{"compound": "CsRbH4N2", "space_group": "Pm", "system": "-3% biaxial strain in the (001) plane", "method": "HSE", "calculated electronic band gap [eV]": 3.33}
{"compound": "orthorhombic ordered Li0.5Na0.5NbSe3", "space_group": "Pmm2, orthorhombic", "method": "HSE", "calculated electronic band gap [eV]": 0.00}
{"compound": "monoclinic YCuBaSe3", "space_group": "P21/m, monoclinic", "system": "at the lattice parameters of BaCuBiSe3", "method": "r²SCAN", "calculated electronic band gap [eV]": 0.93}
{"compound": "rhombohedral NbTiC2", "space_group": "R3m, rhombohedral", "system": "at the lattice parameters of TiCrC2", "method": "HSE", "calculated electronic band gap [eV]": 0.00}
{"compound": "Sc2InGaN4", "space_group": "Cmmm", "method": "HSE", "calculated electronic band gap [eV]": 1.59}
{"compound": "rhombohedral In7P2As2Sb3", "space_group": "R3m, rhombohedral", "system": "+1.2% uniaxial deformation along [0001]", "method": "HSE", "calculated electronic band gap [eV]": 0.00}
{"compound": "BaO2", "space_group": "Cmcm", "method": "PBE0-1/3", "calculated electronic band gap [eV]": 5.68}
{"compound": "tetragonal Ga3BN2P2", "space_group": "P-4m2, tetragonal", "method": "HSE", "calculated electronic band gap [eV]": 1.09}
{"compound": "orthorhombic AuHf2B2", "space_group": "Cmmm, orthorhombic", "method": "HSE", "calculated electronic band gap [eV]": 0.00}
{"compound": "PtPd3", "space_group": "I4/mmm", "method": "SCAN", "calculated electronic band gap [eV]": 0.00}
{"compound": "monoclinic CuV2", "space_group": "P21/m, monoclinic", "method": "HSE", "calculated electronic band gap [eV]": 0.00}
{"compound": "monoclinic ordered K0.5Na0.25Li0.25CuSe", "space_group": "C2/m, monoclinic", "method": "PBEsol+D3", "remark": "doubtful: the gap is so narrow that the bands may be crossed or inverted", "calculated electronic band gap [eV]": 0.05}
{"compound": "NbZrAg", "space_group": "I4mm", "method": "LDA", "calculated electronic band gap [eV]": 0.00}
{"compound": "rhombohedral ordered Al0.2Ga0.8P0.8Sb0.2", "space_group": "R3m, rhombohedral", "method": "r²SCAN0", "calculated electronic band gap [eV]": 1.42}
{"compound": "OsSi4P4", "space_group": "P1", "system": "-1.5% uniaxial strain along [010]", "method": "LDA", "calculated electronic band gap [eV]": 1.26}
{"compound": "hexagonal calcium zinc oxysulfide (CaZnOS)", "space_group": "P63mc, hexagonal", "system": "-1.5% uniaxial deformation along [11-20]", "method": "SCAN0", "calculated electronic band gap [eV]": 5.03, "lab value": "unstrained CaZnOS (P63mc): band gap 3.7 eV (experimental value quoted from Sambrook et al. 2007)"}
{"compound": "tetragonal InAg2BS4", "space_group": "I-4, tetragonal", "method": "TPSSh", "calculated electronic band gap [eV]": 1.87}
{"compound": "Mn2Fe2PdPt", "space_group": "P2/m", "method": "r²SCAN", "remark": "not the ground state", "calculated electronic band gap [eV]": 0.00}
{"compound": "BaPdO3", "space_group": "P63mc", "method": "HSE", "calculated electronic band gap [eV]": 3.33}
{"compound": "orthorhombic bismuth metasilicate", "space_group": "Cmc21, orthorhombic", "system": "-2% uniaxial deformation along [100]", "method": "DD-r²SCANH", "calculated electronic band gap [eV]": 4.68}
{"compound": "InGa5ScSb7", "space_group": "R3m", "method": "HSE12s", "calculated electronic band gap [eV]": 0.71}
{"compound": "tetragonal Zn4CaTe5", "space_group": "I-4m2, tetragonal", "method": "HISS", "calculated electronic band gap [eV]": 2.43}
{"compound": "Zn2GeSiSb3P", "space_group": "P1", "system": "on the lattice of Zn2GeSiSb3As", "method": "HSE", "calculated electronic band gap [eV]": 0.76}
{"compound": "tetragonal Ga4Re3MnSi4", "space_group": "I4mm, tetragonal", "system": "-1.5% uniaxial deformation along [110]", "method": "HSE", "calculated electronic band gap [eV]": 0.72}
{"compound": "In4PAs2Sb", "space_group": "R3m", "method": "HSE06+D3(BJ)", "calculated electronic band gap [eV]": 0.00}
{"compound": "monoclinic PbMnSr2Te4", "space_group": "P2/m, monoclinic", "system": "at the lattice parameters of Sr2CaPbTe4", "method": "HSE", "calculated electronic band gap [eV]": 2.05}
{"compound": "InGa3N3As", "space_group": "P3m1", "method": "HSEsol", "calculated electronic band gap [eV]": 0.00}
{"compound": "trigonal V3Ta2TiN6", "space_group": "P3m1, trigonal", "method": "HSE", "calculated electronic band gap [eV]": 0.00}
{"compound": "scheelite calcium tungsten oxide", "method": "HSE", "calculated electronic band gap [eV]": 5.59}
{"compound": "triclinic PtSe2I6", "space_group": "P-1, triclinic", "method": "HSE06+D3(BJ)", "calculated electronic band gap [eV]": 1.20}
{"compound": "rhombohedral Pt3Se8", "space_group": "R-3, rhombohedral", "method": "HISS", "calculated electronic band gap [eV]": 0.00}
{"compound": "tetragonal titanium orthosilicate (TiSiO4)", "space_group": "I-4, tetragonal", "system": "biaxially strained by +3% in the (001) plane", "method": "LDA", "calculated electronic band gap [eV]": 3.89}